With LDA, we obtain for Ti2CS2 (I4/mmm, no. 139) (remark: doubtful) a density of states within about 0.2 eV of the Fermi level of 0.282 states/eV per atom.
Calculations on β-silicon nitride (P63/m, no. 176) with PBE+D3 yield a volume of 10.5 Å³/atom. Measurements on it find a volume of 10.40 Å³/atom (295 K, diffraction).
Calculations on MgPbZr2S6 (Pmm2) (+1% biaxial strain in the (100) plane) with PBEsol (remark: doubtful: the cells may differ in a second way, such as a distortion that only some of them made, so their differences needn't come from the stated change) yield an energy relative to the unstrained cell of 0.980 meV/atom and a mean in-plane stress, positive in tension of 0.664 GPa.
With PBE, we obtain for Mn4Sn2CN (P-3m1, no. 164) a theoretical band gap of 0.00 eV.
With LDA, we obtain for W3MoO12 (P4/mmm, no. 123) (at 6 GPa) a volume of 13.3 Å³/atom.
Calculations on Sn3GeO8 (I-42m, no. 121) (at 5 GPa) with rigid-ion Morse (force field) yield a volume of 10.9 Å³/atom.
Calculations on Ba2SrTi3O9 (P4mm, no. 99) with PBE yield a volume of 13.0 Å³/atom.
With PBE, we obtain for Cs2PtAuO6 (Fm-3m, no. 225) a density of states within about 0.2 eV of the Fermi level of 1.242 states/eV per atom.
With RPBE, we obtain for MoCo2Ni (Pmm2) a magnetic moment of 0.57 μB/atom.
With MACE-MPA-0+D3(BJ) (machine-learned potential), we obtain for Ba2AlTaO6 (barium aluminum tantalate) (Fm-3m, no. 225) a shear modulus (Hill average) of 101.2 GPa, a Young's modulus (Hill average) of 253.2 GPa, a Poisson's ratio (Hill average) of 0.251, a longitudinal speed of sound in a polycrystal of 6.367 km/s, a transverse speed of sound in a polycrystal of 3.670 km/s and an elastic Debye temperature of 518.8 K.
With PBE, we obtain for Hf3TiN4 (I4/mmm) a volume of 11.2 Å³/atom.
Calculations on GaAlO3 (Cm) (-1.6% biaxial strain in the (100) plane) with PBEsol yield a lattice constant a of 12.23 Å, a lattice constant b of 2.936 Å, a lattice constant c of 5.646 Å, a density of 4.870 g/cm³, a mean distance to the nearest neighbour of 1.820 Å and a shortest distance from O to its first shell of neighbours of 1.771 Å.
Calculations on In2AlN2As (Pm, no. 6) (+1.6% biaxial strain in the (010) plane) with PBEsol yield a density of states within about 0.4 eV of the Fermi level of 0.158 states/eV per atom, an energy relative to the unstrained cell of 4.376 meV/atom and a mean in-plane stress, positive in tension of 2.162 GPa.
Calculations on InGaS3 (C2/m, no. 12) (+0.5% biaxial strain in the (001) plane) with PBEsol (remark: doubtful) yield a hole mass (harmonic mean over directions) of 0.978 m_e.
With LDA, we obtain for zinc-blende gallium nitride (F-43m, no. 216) (+2.4% biaxial strain in the (001) plane) a volume of 11.4 Å³/atom. As measured, unstrained GaN (P63mc) has a volume of 11.52 Å³/atom (diffraction).
Calculations on NbWMo2S8 (Imm2, no. 44) (+1% biaxial strain in the (010) plane) with GFN1-xTB (tight binding) (remark: doubtful: it relaxed to a cell whose proportions differ from the given one's by over 8%) yield a volume of 17.4 Å³/atom.
Calculations on Mg2AuCu3 (R-3m, no. 166) (+1.5% biaxial strain in the (0001) plane) with PBE yield a strain normal to the (0001) plane of -1.063 %.
Calculations on WN (P63/mmc) with PBEsol yield a volume of 10.0 Å³/atom. As measured, WN (P-6m2) has a volume of 10.23 Å³/atom (diffraction).
Calculations on GaAl2As2P (P3m1, no. 156) with LDA yield a theoretical smallest direct gap of 1.392 eV.
Calculations on SiC (silicon carbide) (P-6m2, no. 187) with PBE (remark: doubtful: it includes the strain energy of another functional's geometry) yield an energy relative to the P3m1 structure of 1304 meV/atom.
With PBEsol, we obtain for MgCd3S2Se2 (Amm2, no. 38) (+2.4% biaxial strain in the (010) plane, other dimensions held) a hole mass (harmonic mean over directions) of 0.278 m_e, an energy relative to the unstrained cell of 10.36 meV/atom and a mean in-plane stress, positive in tension of 2.738 GPa.
With LDA, we obtain for HfSTe (R3m) (on the lattice of MoSTe) a density of states within about 0.2 eV of the Fermi level of 0.860 states/eV per atom and a mean Fermi velocity of 3.361 10⁵ m/s.
With GFN1-xTB (tight binding), we obtain for anatase titanium dioxide a theoretical smallest direct gap of 1.776 eV. In the lab, it shows a smallest direct gap of 3.5 eV (anatase).
With PBE, we obtain for Ge4SSe3 (P4/mmm, no. 123) a shear modulus (Hill average) of 44.70 GPa, a Young's modulus (Hill average) of 107.2 GPa, an elastic constant C11 of 117.6 GPa, an elastic constant C12 of 51.46 GPa, an elastic constant C13 of 8.51 GPa and an elastic constant C33 of 161.8 GPa.